Calculated properties

| compound | space group | case | theory | result | measured |
|---|---|---|---|---|---|
| AgAu6Sn2 | C2/m, #12 | 119Sn Mössbauer spectroscopy | r2SCAN meta-GGA | chemical isomer shift of tin relative to SnO2 or CaSnO3 2.50 mm/s; electric quadrupole splitting at the tin nucleus -1.03 mm/s; Vzz(Sn) 12.1 ×10²¹ V/m²; Sn-site field-gradient asymmetry parameter 0.37 | - |
| LiCa2Si3 | Pnnm, #58 | - | r2SCAN meta-GGA | atomic volume 21.5 Å³/atom | volume = 21.59 Å³/atom (diffraction) |
| Ba3Np2VO9 | P-3m1, #164 | - | r2SCAN meta-GGA | ΔHf -3.23 eV per atom | - |
| BaPd6Au6 | Immm, #71 | - | r2SCAN meta-GGA | ρλ along the worst axis 19.3 ×10⁻¹⁶ Ω m² | - |
| Fr2RbEuCl6 | R-3m, #166 | - | HSE06 hybrid DFT | theoretical electronic band gap 2.75 eV | - |
| SrLaPdGe2 | C2/m, #12 | - | r2SCAN meta-GGA | unscreened plasma frequency 2.42 eV; rms band velocity at the Fermi level 3.18 ×10⁵ m/s; figure of merit ρ0λ 29.5 ×10⁻¹⁶ Ω m²; min. plasma freq. 1.79 eV; largest principal plasma frequency 3.02 eV; best-axis ρλ 21.8 ×10⁻¹⁶ Ω m² | - |
| C3H10BaNO9P3 | P-1, #2 | - | r²SCAN+rVV10 | occupation n_2p per O atom 5.0; mean energy of the filled oxygen 2p states measured from the valence band edge -2.27 eV; occupation n_2p per N atom 3.0; mean energy of the filled nitrogen 2p states measured from the valence band edge -6.51 eV; occupation n_1s per H atom 0.5; mean energy of the filled hydrogen 1s states measured from the valence band edge -5.51 eV | - |
| MnNi2Pt | P4/mmm, #123 | - | r2SCAN meta-GGA | ΔHf -0.36 eV per atom | - |